First-principles data

Sn2HfSe6 [C2/m], ultrathin sheet, layer count 1 by optB88-vdW => hole effective mass (harmonic mean over directions) 0.290 m_0
CrWB8 [C2/m], neutral vacant B site (VB) (site 3 of 4), pure-element reservoirs, 30-atom supercell by PET-MAD-S 1.6 (machine-learned potential) => ΔE_f 2.13 eV
GaScN2(11-20) surface [P3m1], 6.7 Å thick by GGA-PBEsol => CBM depth below vacuum 2.48 eV
Al2Ti [Cmcm] by SevenNet-0 (machine-learned potential) => cell volume per atom 16.1 A^3/atom; vs measured: Al2Ti (Cmmm): volume 16.09 Å³/atom (diffraction)
A-type yttrium(III) oxide, F substituting for O (FO) (6-fold site), doped at 1 in 18, biaxially strained by +1% in the (0001) plane by GGA-PBE => substitution energy 1.35 eV
V3TaP4 [Cm] by LDA (remark: doubtful: it includes the strain energy of another functional's geometry) => ΔH_f -0.95 eV atom⁻¹
Pt2GeSi(100) surface [Pmn21], 3.7 Å thick by optB88-vdW => D(E) averaged from about 0.2 eV below to about 0.2 eV above E_F 0.471 states/eV per atom
FeScGe [P31m], neutral vacant Ge site (VGe) (next to 3 Fe and 6 Sc), 27-atom simulation cell by GGA-PBE => avg. 1NN radial relaxation around the defect (+ outward, − inward) 0.020 angstrom, maximum host-atom displacement 0.193 angstrom
Al2Sc3N5(110) surface [I4/mmm], 8.7 Å thick by GGA-PBEsol => ionization energy 3.65 eV
InBi2SbTe6 [Cm], ultrathin sheet, layer count 1 by LDA => effective mass of electrons 0.31 m_0
GaIn3Cu4O8 [P-3m1], neutral vacant In site (VIn) (site 2 of 2), pure-element reservoirs, 48-atom supercell by WC (remark: doubtful: it includes the strain energy of another functional's geometry) => ΔE_f 6.49 eV
silicon(IV) oxide (SiO2) [Cc], (010) surface, 4.4 Å thick by SevenNet-0 (machine-learned potential) => surface energy γ 0.53 J/m2; vs measured: SiO2 (amorphous): mean surface energy 0.27 J/m² (surface enthalpy)
rock-salt HfN [Fm-3m], neutral N vacancy, 32-atom cell, Hf-rich by GGA-PBEsol (remark: doubtful: it includes the strain energy of another functional's geometry) => ΔE_f -0.29 eV
Ga6N5P [Cm], neutral vacant Ga site (VGa) (site 2 of 6), pure-element reservoirs, 24-atom supercell by rSCAN (remark: doubtful: it includes the strain energy of another functional's geometry) => ΔE_f 6.64 eV
Sn2Ge3 [Cm] by GGA-PBEsol => cell length a 14.12 angstrom, lattice parameter b 4.262 angstrom, c lattice constant 10.43 angstrom
sodalite-type magnesium monoxide(001) surface, 3.8 Å thick by GGA-PBE => surface energy γ 2.28 J/m2; vs measured: MgO (Fm-3m): surface energy 1.2 J/m² ((001) face, extrapolated to 0 K, cleavage or contact angle)
CdPdO3(010) surface [Cc], 14.2 Å thick by GGA-PBEsol => vacuum work function 6.21 eV
Ta2ZrCaO8 [C2] by GGA-PBEsol => cell length a 6.818 angstrom, lattice parameter b 10.73 angstrom, c lattice constant 4.994 angstrom
V2Nb3TaC6(100) surface [C2/m], 9.2 Å thick by r²SCAN => D(E) averaged from about 0.2 eV below to about 0.2 eV above E_F 0.427 states/eV per atom
Sn2AuPd2 [P3m1], In substituting for Sn (InSn) (6-fold site), 1/12 substitution by GGA-PBEsol (remark: doubtful) => D(E) averaged from about 0.4 eV below to about 0.4 eV above E_F 0.334 states/eV per atom
NbW2MoS8 [P3m1], In substituting for W (site 1 of 2), 1 in 6 by vdW-DF-C09 (remark: doubtful: it includes the strain energy of another functional's geometry) => substitution energy 4.67 eV
B11 AgZr [P4/nmm], neutral vacant Ag site (VAg), 32-atom simulation cell by r2SCAN+rVV10 => D(E) averaged from about 0.4 eV below to about 0.4 eV above E_F 0.546 states/eV per atom
Bi2Te2S [R-3m], ultrathin sheet, N = 2 layers by LDA => CBM depth below vacuum 4.85 eV
WSeTe, ultrathin sheet by HSEsol (remark: doubtful) => ionization energy 5.74 eV
LiNaCl2(110) surface [P4/mmm], 13.4 Å thick by r²SCAN (remark: doubtful: it includes the strain energy of another functional's geometry) => surface energy γ 0.17 J/m2
LaGeSi [I-4m2] by GGA-PBE => calculated E_gap 0.00 eV
Bi6Sb2Se7S5, sheet by r²SCAN (remark: doubtful) => ionization energy 6.07 eV
orthorhombic caesium lead bromide(010) surface, 4.5 Å thick by PBE+D3 => calculated E_gap 3.84 eV
CaBe2Ge2-type Ni2LaAs2 by GGA-PBE => cell volume per atom 17.3 A^3/atom
In2Ga [Fmmm], (010) surface, 9.5 Å film by GGA-PBEsol (remark: doubtful) => D(E) averaged from about 0.2 eV below to about 0.2 eV above E_F 0.452 states/eV per atom
SnSeS [Imma] by PBE+D3(BJ) => calculated E_gap 0.43 eV; vs measured: SnSeS (alloy, P-3m1): band gap 1.59 eV (nanostructure, diffuse reflectance)
In4CuAg, film with its surfaces parallel to the (100) planes, approximately 10 Å thick, with Al on the outermost In sites by GGA-PBEsol => average nearest-neighbor distance 2.643 angstrom, distance between the outermost atomic planes 7.610 angstrom, nearest-neighbour distance from a substitution site to the rest of the slab 2.474 angstrom